DFT results

| Formula | Symmetry | Case | experimental value | Theory | Remark | Magnetic moment [Bohr magnetons per atom] |
|---|---|---|---|---|---|---|
| InVF6 | Fm-3m | on the lattice of LuVF6 | - | TPSS | - | 0.25 |
| Co3CuAl4 | Pmmm | on the lattice of Rh3CuAl4 | - | DFT-r2SCAN | - | 0.32 |
| NiAg2Mn2O6 | R3 | at 6 GPa | - | DFT-PBEsol | - | 0.18 |
| VCrPt6 | P4/mmm | -1.5% biaxial strain in the (001) plane | - | r2SCAN+SOC | - | 0.53 |
| Y2CoNi4Si3 | P-4m2 | - | - | DFT-PBEsol | doubtful | 0.21 |
| CoNi3 | P4/nmm | - | CoNi3 (alloy, Fm-3m): saturation moment per atom = 0.9625 μB (magnetic induction) | PBEsol+SOC | - | 0.86 |
| Ca2ScMoO6 | C2/m | - | - | DFT-r2SCAN | doubtful | 0.10 |
| CrTiF5 | Immm | - | CrTiF5 (C2/c): saturation moment per atom = 0.254 μB (spontaneous, extrapolated to 0 K) | DFT-PBEsol | - | 0.71 |
| MnMoF6 | P63/mmc | - | - | DFT-HSE06 | - | 0.88 |
| Ti2Mn2Ir2GaSi | C222 | spins parallel | - | DFT-HSE06 | - | 0.12 |
| LiLuNiGe | F-43m | on the lattice of LiLuNiSi | - | EV93 | - | 0.00 |
| CoCrF6 | R-3 | - | - | DFT-HSE06 | - | 0.12 |
| hexagonal Fe3Ge | - | - | saturation moment per atom = 1.43 μB (Ni3Sn type) | r2SCAN+SOC | - | 1.82 |
| ScPt2Ni | I4/mmm | - | - | DFT-PBEsol | - | 0.13 |
| Fe2Mn | C2/m | +1.5% uniaxial strain along [010] | - | DFT-r2SCAN | - | 0.00 |
| BaFeS2O8 | P-3m1 | - | - | r2SCAN+rVV10 | - | 0.33 |